First-principles data

compound & space group & case & theory & result & experimental value \\
\hline
hcp Y & P63/mmc & - & PET-OMAD-S (machine-learned potential) & bulk elastic modulus 36 GPa & bulk modulus = 41.2 GPa (CRC Handbook value) \\
TiTaMoAl5 & No. 123 & - & PBEsol & V/N 15.6 Å³/atom & - \\
beta-AgI & - & at p = 2 GPa & PBEsol & bulk elastic modulus 44 GPa & AgI (P63mc) at ambient pressure: bulk modulus = 24 GPa (295 K) \\
Mg3LuSc2 & P-3m1 & - & PBEsol & crystal density 3.999 g/cc; average nearest-neighbor distance 3.099 Å; lattice parameter a 5.090 Å; c lattice constant 6.253 Å; avg. distance from Lu to its 8 NNs 3.129 Å; avg. distance from Sc to its 8 NNs 3.116 Å & - \\
V2C & P-3m1 & - & PBE & V/N 10.9 Å³/atom & V2C (Pbcn): volume = 10.99 Å³/atom (diffraction) \\
InGa2AlP4 & No. 121 & - & PBEsol & Debye temperature from elastic constants 402.8 K & - \\
antifluorite K2S & - & uniaxial strain ∥ [111]: +1% & PBEsol & lowest ω_opt(Γ) (< 0 if imaginary) 125.9 cm-1; lattice thermal conductivity at 300 K, averaged over x, y and z 3.543 W/mK; κ_lat ⊥ c at 300 K 3.585 W/mK; κ_ph ∥ c at 300 K 3.458 W/mK; mean κ_lat of the monoisotopic crystal at T = 300 K 3.566 W/mK & - \\
sphalerite-type CdSe & - & - & PBEsol & V/N 28.2 Å³/atom & CdSe (P63mc): volume = 28.05 Å³/atom (diffraction) \\